Computed values

[PET-MAD-S 1.6+D3(BJ) (machine-learned potential)] MgCu2SiSeTe3 (Cm): formation energy = -0.40 eV per atom
[GFN1-xTB (tight binding)] BeSe (P42/mnm), uniaxially strained by -2% along [001]: energy relative to the unstrained cell = 3.999 meV/atom, uniaxial stress, positive in tension = -3.631 GPa
[DFT (LDA)] CsCuC2 (P4/mmm) (remark: without LO-TO splitting): highest zone-center phonon frequency = 1997 cm⁻¹ [lab value: CsCuC2 (P42/mmc): highest zone-centre phonon 1945 cm⁻¹ (powder, Raman)]
[revM11] BeGa2SiN4 (I-42m): calculated band gap = 10.16 eV
[DFT-PBEsol] face-centered cubic Ir: resistivity at 300 K = 4.3 μΩ cm [lab value: resistivity 4.71 μΩ cm (wrought metal)]
[DFT-PBEsol] BeHg3Se2Te2 (Pmm2): formation energy = -0.21 eV per atom
[DFT-PBEsol] In2Ga2Sb3As (P4mm): calculated band gap = 0.00 eV
[AM05] ZrV2C2 (R-3m): volume = 11.6 Å³ per atom